DFT results

formula, symmetry, case, theory, remark, result, measured
ZrMoTe4, P-6m2, -, GGA-PBEsol, doubtful: it includes the strain energy of another functional's geometry, formation energy -0.49 eV/atom, -
ordered CdS₀.₅Se₀.₅, R3m, -, SevenNet-l3i5 (machine-learned potential), -, volume 28.0 Å³/atom, -
ZrZnP, P6̄2m, -, GGA-PBE, -, lattice constant a 6.741 Å; lattice constant c 3.703 Å; density 6.412 g/cm³; mean distance to the nearest neighbour 2.553 Å; shortest distance from Zn to its first shell of neighbours 2.523 Å; longest distance from Zn to its first shell of neighbours 2.558 Å, -
YGaN₂, P3m1, -, SCAN, -, computed smallest direct gap 1.479 eV, -
α-quartz SiO2, P3221, -, DFT-LDA, -, computed smallest direct gap 6.352 eV, "SiO2 (P42/mnm): optical gap 8.75 eV (single crystal, 290 K, optical absorption threshold)"
LiAgF₂, R3̄m, -3% uniaxial strain along [1-100], RPBE, -, volume 13.4 Å³/atom, -
WMo7N8, P-6m2, -1% uniaxial strain along [1-100], MACE-MPA-0 (machine-learned potential), -, "energy relative to the unstrained cell 1.686 meV/atom; uniaxial stress, positive in tension -5.461 GPa", -
cubic perovskite strontium hafnate, -, -, SevenNet-l3i5+D3(BJ) (machine-learned potential), -, volume 14.0 Å³/atom, -
Ta₂NbCN₂, Imm2, -, revTPSS, doubtful: it includes the strain energy of another functional's geometry, energy relative to the Amm2 order 2.437 meV/atom, -
TiIn, P4/mmm, -, r²SCAN, -, density of states within about 0.2 eV of the Fermi level 0.712 states/eV per atom; mean Fermi velocity 4.020 10⁵ m/s; energy relative to the CuPt type structure -188.0 meV/atom, -
GeSi5, C2/m, -2% uniaxial strain along [010], optB88-vdW, -, computed smallest direct gap 0.706 eV, -
GeSi₅C₆, P31m, +0.5% biaxial strain in the (10-10) plane, GW (G₀W₀@PBE), -, computed band gap 3.13 eV, -
BeHfSi, P6₃/mmc, -, WC, -, volume 13.9 Å³/atom, -
RuRh, C2, -, AM05, -, volume 13.2 Å³/atom, -
Fe₄WTeO₁₂, Cmmm, -, HSEsol, -, largest spin moment on one atom 0.881 μB, -
Ti₂N₂O, Cmc2₁, -, GGA-PBEsol, -, shear modulus (Hill average) 27.96 GPa; Young's modulus (Hill average) 76.97 GPa; Poisson's ratio (Hill average) 0.377; longitudinal speed of sound in a polycrystal 7.033 km/s; transverse speed of sound in a polycrystal 3.131 km/s, -